Simulation summary

Calculations on chalcopyrite ZnGeAs$_2$ with DFT (LDA) yield a computed band-gap energy of 0.22 eV. As measured, it has a band gap of 1.15 eV. Calculations on Ir$_2$RhCo$_2$ [No. 63] with PBEsol+SOC yield a computed band-gap energy of 0.00 eV. Calculations on Mg$_3$Cd$_3$Se$_2$Te$_4$ [No. 156] (-1% biaxial strain parallel to (0001)) with RS-DDH yield a computed band-gap energy of 1.92 eV. Calculations on CsNaSeF6 [P312] (-1% biaxial strain in the (0001) plane) with DD-r2SCANH yield a computed band-gap energy of 8.62 eV. Calculations on Y$_2$PtAu [No. 123] with DFT-HSE06 yield a computed band-gap energy of 0.00 eV. With PBE0, we obtain for Rh2O3(II)-type In$_2$O$_3$ (biaxially strained by +4.5% in the (001) plane, cell otherwise fixed) a computed band-gap energy of 2.50 eV. In the lab, unstrained In2O3 (bixbyite, Ia-3) shows an optical gap of 3.71 eV. With optB86b-vdW, we obtain for NbCo$_5$ [No. 216] (under an applied pressure of 6 GPa) a computed band-gap energy of 0.00 eV. Calculations on theta-MnN [No. 139] (ε = +3% along [110], all other strain components zero) with DFT-HSE06 yield a computed band-gap energy of 0.00 eV. With DFT-HSE06, we obtain for ZnSe [No. 194] (remark: doubtful) a computed band-gap energy of 0.46 eV. As measured, ZnSe (cubic, F-43m) has a band gap of 2.67 eV (300 K). With DD-r2SCANH, we obtain for Ba$_3$Mg$_3$SbAs$_2$H$_3$ [No. 146] a computed band-gap energy of 2.78 eV. With DFT-HSE06, we obtain for CsYSSe [No. 160] (using the CsScSSe cell parameters) a computed band-gap energy of 2.52 eV. With LMBJ, we obtain for SiH3Cl [Cmc21] (at 4 GPa) a computed band-gap energy of 7.05 eV. Calculations on Ti2PtPdIn2 [P-6m2] with DFT-HSE06 yield a computed band-gap energy of 0.00 eV. Calculations on SnI$_2$ [No. 156] (+2.25% [0001]/[1$\bar{1}$00] shear strain) with TASK yield a computed band-gap energy of 2.81 eV. Experiment gives SnI2 (C2/m) an optical gap of 2.57 eV (the direct exciton band, at 13 K, by polarised reflectivity, on a single crystal). With DFT-HSE06, we obtain for rhombohedral perovskite BiAlO$_3$ (+0.8% biaxial strain parallel to (11$\bar{2}$0)) a computed band-gap energy of 4.16 eV. Calculations on Sn$_3$S$_2$Te$_4$ [No. 156] with DFT (LDA) yield a computed band-gap energy of 0.00 eV.